Computed values

CuInO2 (P3m1) was studied in LDA, where its cell volume per atom equals 13.3 Å³/atom. Experimentally, CuInO2 (R-3m) has a volume of 13.60 Å³/atom (diffraction).